DFT results

PBE run on ScGa (Pm-3m, No. 221) finished: elastic constant C44 = 65.19 GPa, Poisson's ratio (Hill average) = 0.320
PBEsol run on ordered GaAs0.5Sb0.5 (P3m1, No. 156) finished: bulk modulus = 58 GPa
SevenNet-0+D3(BJ) (machine-learned potential) run on KNaF2 (R-3m) finished: lowest optical phonon at the zone centre (negative if imaginary) = 131.1 cm⁻¹
MS2 run on GeSi5 (P3m1, No. 156), (0001) in-plane biaxial strain of +0.75% finished: volume = 20.8 Å³/atom
rev-vdW-DF2 run on ZrMoS4 (P-6m2, No. 187), (0001) in-plane biaxial strain of +1% finished: energy relative to the unstrained cell = 2.506 meV/atom, mean in-plane stress, positive in tension = 2.136 GPa
PBE run on ordered Ba0.5Sr0.5NbO3 (P4/mmm, No. 123) (remark: doubtful: it includes the strain energy of another functional's geometry) finished: formation energy = -2.81 eV/atom
r²SCAN run on Cd4Zn2S3Se3 (P3m1, No. 156) finished: hole mass (harmonic mean over directions) = 0.390 m_e
PET-OMat-S+D3(BJ) (machine-learned potential) run on YAlN2 (I41/amd, No. 141) (remark: without LO-TO splitting) finished: highest zone-center phonon frequency = 643 cm-1
MACE-MPA-0 (machine-learned potential) run on HgZn3S3Te (Cm), -0.75% uniaxial strain along [001] finished: volume = 23.9 Å³/atom
PBE run on Pb4S3Te (Cm), P1 order with 46% unlike pairs finished: density = 7.355 g/cm³, mean distance to the nearest neighbour = 2.913 Å, lattice constant a = 15.35 Å, lattice constant b = 8.670 Å, lattice constant c = 7.566 Å, β of the conventional cell = 109.2 °
MS2 run on HgZnSTe (R3m) finished: density of states within about 0.2 eV of the Fermi level = 0.044 states/eV per atom
PBEsol run on InTe (P63/mmc, No. 194), [11-20] axis strained uniaxially by +1.5% (remark: doubtful: the gap is so narrow that the bands may be crossed or inverted) finished: computed smallest direct gap = 0.133 eV; vs measured: InTe (P63/mmc): band gap 1.8 eV (film, 2 layers, scanning tunnelling spectroscopy)
GW (G0W0@PBE) run on CaS (P63/mmc, No. 194) finished: computed smallest direct gap = 4.409 eV; vs measured: CaS (NaCl type, Fm-3m): smallest direct gap 5.34 eV (single crystal, 2 K, direct gap at X point)
MACE-MPA-0 (machine-learned potential) run on NiZn2Te3 (Imm2, No. 44) finished: lowest optical phonon at the zone centre (negative if imaginary) = 52.01 cm⁻¹
PBEsol run on ScTaC2 (R-3m, No. 166), (0001) in-plane biaxial strain of +0.8% finished: lattice constant a = 3.195 Å, lattice constant c = 15.70 Å, density = 8.972 g/cm³, mean distance to the nearest neighbour = 2.240 Å, shortest distance from Ta to its first shell of neighbours = 2.218 Å, longest distance from Ta to its first shell of neighbours = 2.218 Å
SevenNet-l3i5 (machine-learned potential) run on ordered Hf0.5Ti0.5C (Pmmn, No. 59) (remark: without LO-TO splitting) finished: highest zone-center phonon frequency = 678 cm-1